| formula | symmetry | functional | volume [Å3/atom] | lab value |
|---|---|---|---|---|
| AlV₃Zn₃ | P6₃/m, No. 176 | PET-OMAD-S (machine-learned potential) | 13 | - |
| HgF2 | Fm-3m | MACE-MPA-0+D3(BJ) (machine-learned potential) | 15 | volume = 14.17 Å³/atom (diffraction) |
| RhCu5 | R32 | MACE-MPA-0 (machine-learned potential) | 12 | - |
| ordered LiAlSe₁.₅S₀.₅ | C2, No. 5 | r²SCAN | 22 | - |
| CdCo₆Si₃Zn₂ | Cmmm, No. 65 | SevenNet-0 (machine-learned potential) | 12 | - |
| Al₂CuNi₃ | Cmmm, No. 65 | MACE-MPA-0 (machine-learned potential) | 12 | - |
| AgB₂CuF₁₀ | P4, No. 75 | GGA-PBEsol | 12 | - |
| H₆MnNa₂ | Fm3̄m, No. 225 | r²SCAN | 11 | - |
| Al₃Hf₂Ti | P6₃/mmc, No. 194 | GGA-PBEsol | 18 | - |
| Ge₆S₂Se₃SnTe₂ | Imm2, No. 44 | PET-OMat-S (machine-learned potential) | 25 | - |
| Cu₃NiTe₄ | P4̄3m, No. 215 | HSEsol | 23 | - |
| Ce₂N₂Se | P3̄m1, No. 164 | PET-OMat-S (machine-learned potential) | 19 | - |
| Ti2PdS6 | P-1 | HSE06+D3 | 19 | - |
| ordered In₀.₂₅Al₀.₁₂₅Ga₀.₆₂₅P₀.₇₅Sb₀.₂₅ | Pm, No. 6 | GGA-PBEsol | 24 | - |
| O₄TiV | Pmma, No. 51 | SevenNet-0 (machine-learned potential) | 12 | - |
| Ni₅SSeSi | Cmcm, No. 63 | rev-vdW-DF2 | 14 | - |
| ordered Sn₀.₅Si₀.₂₅Ge₀.₂₅SSe | P1, No. 1 | MACE-MPA-0+D3(BJ) (machine-learned potential) | 22 | - |
| TiV₂ | P6₃/mmc, No. 194 | PET-OMAD-S (machine-learned potential) | 14 | - |
| Ni₈ScTi₃ | R3m, No. 160 | GGA-PBEsol | 12 | - |
| LiNbO₁₂Sr₄Ta₂ | I4/mmm, No. 139 | HSE | 13 | - |
| ordered ZrIn₀.₅Al₀.₅ | P4/mmm, No. 123 | PET-OMAD-S (machine-learned potential) | 20 | - |
| tetragonal molybdenum(IV) oxide | - | GGA-PBEsol | 11 | volume = 11.02 Å³/atom (diffraction) |
| Sr2Pt4Si3 | I-4m2 | r²SCAN | 19 | - |
| SnW3Se8 | P-3m1 | rVV10 | 24 | - |
| CaNbRu₃Ta | I4/mmm, No. 139 | HSE12s | 17 | - |
| TaNb3Pt12 | Fmm2 | GGA-PBEsol | 15 | - |
| Co₅Pd₃ | P3m1, No. 156 | r²SCAN | 13 | - |
| Cu₂InS₂Se | Cc, No. 9 | r2SCAN+D3(BJ)-ATM | 21 | - |
| CoMoP | Pnma, No. 62 | SevenNet-l3i5 (machine-learned potential) | 12 | - |
| monoclinic germanium(IV) oxide | - | rigid-ion Morse (force field) | 9 | GeO2 (P42/mnm): volume = 9.26 Å³/atom (diffraction) |
| Ta2MoO6 | C2/m | r²SCAN | 12 | - |
| RbInPo | Cmcm | GGA-PBEsol | 41 | - |